{"compound": "CoCuNi", "space_group": "I4mm", "system": "+0.5% [110] uniaxial strain", "method": "PBEsol", "calculated bandgap energy [eV]": 0.00}
{"compound": "AlAsInSb", "space_group": "Pmm2", "system": "+1.2% isotropic strain within the (001) plane", "method": "PBE", "elastic strain energy [meV/atom]": 1.724, "average in-plane normal stress (+ tensile, − compressive) [GPa]": 0.869}
{"compound": "TiN", "space_group": "Fm-3m", "system": "at 9 GPa", "method": "PET-OMAD-S (machine-learned potential)", "Voigt–Reuss–Hill shear modulus [GPa]": 170.6, "Young's modulus (Voigt–Reuss–Hill average) [GPa]": 428.7, "elastic constant C11 [GPa]": 653.7, "elastic constant C12 [GPa]": 113.9, "elastic constant C44 [GPa]": 124.3, "Poisson's ratio (Hill)": 0.257, "observed": "TiN (Fm-3m) at ambient pressure: shear modulus 176.2 GPa, Young's modulus 350 GPa, Poisson's ratio 0.25; TiN (cubic, Fm-3m) at ambient pressure: C11 625 GPa, C12 165 GPa, C44 163 GPa"}
{"compound": "Cd2SeTe3Zn2", "space_group": "C2", "method": "r2SCAN", "remark": "without LO-TO splitting", "highest Γ-point phonon frequency [cm^-1]": 196}
{"compound": "Sn", "space_group": "Pm-3m", "method": "AM05", "mean atomic volume [Å³/atom]": 27.9, "observed": "Sn (I41/amd): volume 27.06 Å³/atom (298 K, diffraction)"}
{"compound": "MoN4Zr3", "space_group": "Cmmm", "system": "+0.75% [010] uniaxial strain", "method": "LDA", "electronic DOS in a window of about ±0.2 eV centered on the Fermi energy [states/eV per atom]": 0.312}
{"compound": "ZrTaSi4", "space_group": "P2", "method": "PBEsol+SOC", "calculated bandgap energy [eV]": 0.00}
{"compound": "RhCoPt2", "space_group": "C2/m", "method": "PBEsol", "shortest Pt–neighbor distance in the first coordination shell [Å]": 2.653, "distance from platinum to the furthest atom in its first coordination sphere [Å]": 2.714}
{"compound": "F4K2OTe", "space_group": "Cmcm", "method": "SCAN", "remark": "doubtful: it includes the strain energy of another functional's geometry", "formation enthalpy [eV atom⁻¹]": -2.48}
{"compound": "InO3Sc", "space_group": "R32", "method": "WC", "directionally averaged hole effective mass (harmonic mean) [m0]": 1.374}
{"compound": "Ba2O6PbTi", "space_group": "Amm2", "system": "+1.5% isotropic strain within the (001) plane", "method": "r2SCAN", "elastic strain energy [meV/atom]": 4.896, "average in-plane normal stress (+ tensile, − compressive) [GPa]": 3.773}
{"compound": "Al3FeTb8", "space_group": "P6_3mc", "method": "PBE", "mean atomic volume [Å³/atom]": 25.9}
{"compound": "MAX-phase AlNTi2", "method": "PET-OMat-S (machine-learned potential)", "bulk modulus B0 [GPa]": 145, "observed": "bulk modulus 169 GPa (powder, synchrotron X-ray diffraction in a diamond anvil cell to about 50 GPa)"}
{"compound": "TaPbS2", "space_group": "P63/mmc", "system": "-1.6% biaxial strain in the (0001) plane", "method": "PET-MAD-S 1.6 (machine-learned potential)", "elastic strain energy [meV/atom]": 6.669, "average in-plane normal stress (+ tensile, − compressive) [GPa]": -3.095}
{"compound": "cubic BaPbO3", "space_group": "Pm-3m", "method": "PBEsol", "cell parameter a [Å]": 4.293, "density ρ [g cm⁻³]": 8.241, "mean nearest-neighbour distance [Å]": 2.324, "d_min(Pb–any atom) [Å]": 2.146, "observed": "a = 4.273 Å (cubic perovskite), density 8.3 g/cm³ (perovskite)"}
{"compound": "gadolinium cuprate (Gd2CuO4)", "space_group": "I4/mmm", "system": "in the Pr2CuO4 lattice", "method": "PBEsol", "max. atomic spin moment ms [μ_B]": 6.774}
{"compound": "HfNbO4", "space_group": "Cmmm", "system": "at a pressure of 8 GPa", "method": "PBEsol", "mean atomic volume [Å³/atom]": 11.7}
{"compound": "magnesium bromide (MgBr2)", "space_group": "R-3m", "system": "in the MgCl2 lattice", "method": "PBE+D3(BJ)", "elastic constant C33 [GPa]": 87.51, "elastic constant C44 [GPa]": 19.53, "Poisson's ratio (Hill)": 0.304}
{"compound": "AsGa2InSb2", "space_group": "I-4m2", "system": "+1% [100] uniaxial strain, lateral dimensions fixed", "method": "r2SCAN", "mean nearest-neighbour distance [Å]": 2.624, "shortest In–neighbor distance in the first coordination shell [Å]": 2.790, "distance from indium to the furthest atom in its first coordination sphere [Å]": 2.793}
{"compound": "Al3AsBi3In", "space_group": "Cm", "system": "-1.2% isotropic strain within the (001) plane", "method": "MACE-MPA-0 (machine-learned potential)", "elastic strain energy [meV/atom]": 1.572, "average in-plane normal stress (+ tensile, − compressive) [GPa]": -0.666}
{"compound": "CuAlO2", "space_group": "P4mm", "method": "PBE", "formation enthalpy [eV atom⁻¹]": -1.28}
{"compound": "HfN4TiZr2", "space_group": "Cm", "method": "PW91", "remark": "doubtful: it includes the strain energy of another functional's geometry", "energy relative to the Pmm2 ordering with 62% unlike pairs [meV/atom]": -5.623}
{"compound": "Ni4GeSi", "space_group": "Pmn21", "system": "+2% uniaxial strain along [010]", "method": "PBE", "electronic DOS in a window of about ±0.4 eV centered on the Fermi energy [states/eV per atom]": 0.427}
{"compound": "CrLiO4Rh", "space_group": "Imma", "method": "PBE+U", "net magnetic moment μ [μB per atom]": 0.29}
{"compound": "Ge2Si6TaTi2Zr", "space_group": "C2", "method": "LDA", "remark": "doubtful: it includes the strain energy of another functional's geometry", "formation enthalpy [eV atom⁻¹]": -0.58}
{"compound": "MgO2Zn", "space_group": "P3m1", "method": "PBEsol", "mean atomic volume [Å³/atom]": 11.8}
{"compound": "M'-type yttrium tantalate", "method": "r2SCAN", "remark": "doubtful: it includes the strain energy of another functional's geometry", "formation enthalpy [eV atom⁻¹]": -3.57, "observed": "formation enthalpy -2067 kJ/mol (M' monoclinic, powder, 298 K, oxide melt solution calorimetry with literature oxide enthalpies)"}
{"compound": "Ga2SSe", "system": "ultrathin sheet", "method": "PW91", "remark": "doubtful", "ionization energy [eV]": 6.23}
{"compound": "HfO5W", "space_group": "Pm", "system": "+1.5% [100] uniaxial strain", "method": "PBE", "calculated direct gap Eg,dir [eV]": 1.035}
{"compound": "NaLaZr2O6", "space_group": "Amm2", "method": "r2SCAN", "remark": "doubtful: it includes the strain energy of another functional's geometry", "formation enthalpy [eV atom⁻¹]": -3.48}
{"compound": "FeNi", "space_group": "Pm-3m", "method": "MS2", "electronic DOS in a window of about ±0.2 eV centered on the Fermi energy [states/eV per atom]": 1.056, "average band velocity magnitude at EF [10⁵ m/s]": 3.607, "spin polarisation in the vicinity of the Fermi level [%]": -71.09, "max. atomic spin moment ms [μ_B]": 2.856, "observed": "FeNi (alloy, Fm-3m): ordered moment 2.6 μB (for Fe, neutron diffuse scattering)"}
{"compound": "cinnabar-type mercuric selenide", "space_group": "P3_121", "system": "+4.5% isotropic strain within the (10-10) plane", "method": "PBEsol", "remark": "doubtful", "distance from mercury to the furthest atom in its first coordination sphere [Å]": 2.568}